Calculated properties

compound; symmetry; case; functional; remark; result; experiment
orthorhombic Sn2Si; Imma; +1% uniaxial strain along [010], other dimensions held; DFT-PBE; -; "electronic density of states near the Fermi level (within about 0.2 eV) 0.111 states/eV per atom; energy relative to the unstrained structure 0.708 meV/atom; σ (uniaxial, tension positive) 0.797 GPa"; -
MoGeSi; Cmcm; +1.12% shear strain between [100] and [010]; DFT-PBEsol; -; "electronic density of states near the Fermi level (within about 0.2 eV) 0.123 states/eV per atom; energy relative to the unstrained structure 0.973 meV/atom; shear stress σs 1.977 GPa"; -
hexagonal cobalt monogermanide; P6_3/mmc; -; DFT (LDA); -; "electronic density of states near the Fermi level (within about 0.2 eV) 0.903 states/eV per atom; energy per atom referenced to the C2/m structure 515.7 meV/atom"; -
orthorhombic BaSrRu2O6; Amm2; -; DFT (LDA); -; electronic density of states near the Fermi level (within about 0.2 eV) 0.628 states/eV per atom; -
bcc tantalum; -; -; DFT (r2SCAN); -; "electronic density of states near the Fermi level (within about 0.2 eV) 1.254 states/eV per atom; mean Fermi speed 6.173 10⁵ m/s; polarization-averaged intraband plasma energy 8.848 eV; orientation-averaged ρλ product 4.331 10⁻¹⁶ Ω m²"; plasma energy = 7.2 eV (295 K, Drude fit)
cubic ScPt3; Pm-3m; on the lattice of ScGa3; DFT-PBE; -; "electronic density of states near the Fermi level (within about 0.2 eV) 0.814 states/eV per atom; mean Fermi speed 3.519 10⁵ m/s; VRH shear modulus G 63.37 GPa; Hill Young's modulus EH 162.3 GPa; second-order elastic constant C11 189.4 GPa; second-order elastic constant C12 90.39 GPa"; -
Ag3Sb; Pmm2; -; DFT-PBEsol; -; "electronic density of states near the Fermi level (within about 0.2 eV) 0.282 states/eV per atom; mean Fermi speed 9.552 10⁵ m/s"; -
monoclinic NiPdGeSi; Pm; on the lattice of PtPdGeSi; DFT (r2SCAN); -; electronic density of states near the Fermi level (within about 0.2 eV) 0.302 states/eV per atom; -
tetragonal Ag2Cu2SeTe; P4mm; on the lattice of Na2Cu2SeTe; DFT (r2SCAN); -; electronic density of states near the Fermi level (within about 0.2 eV) 0.095 states/eV per atom; -
monoclinic MgTi2P2Cl2; Cm; -; vdW-DF-cx+U; -; electronic density of states near the Fermi level (within about 0.2 eV) 0.741 states/eV per atom; -
tetragonal InGaBi2; P-4m2; -; optB86b-vdW; doubtful; electronic density of states near the Fermi level (within about 0.2 eV) 0.127 states/eV per atom; -
rhombohedral Zr2Ti3N5; R-3m; at 3 GPa; BLYP; -; electronic density of states near the Fermi level (within about 0.2 eV) 0.395 states/eV per atom; -